Simulation summary

## ZrAl3 [Pm-3m], on the lattice of ZrIr3
GGA-PBEsol results
remark: without LO-TO splitting
ω_max(Γ): 389 cm^-1

## rock-salt BaSe [Fm-3m]
PET-OMAD-S (machine-learned potential) results
remark: without LO-TO splitting
ω_max(Γ): 106 cm^-1
experimental value: highest zone-centre phonon 100 cm⁻¹ (infrared reflection TO mode)

## B2 MgTl [Pm-3m]
PET-OMAD-S (machine-learned potential) results
remark: without LO-TO splitting
ω_max(Γ): 151 cm^-1

## MgZnO2 [P4/mmm], +0.8% biaxial strain in the (110) plane
GGA-PBEsol results
remark: without LO-TO splitting
ω_max(Γ): 483 cm^-1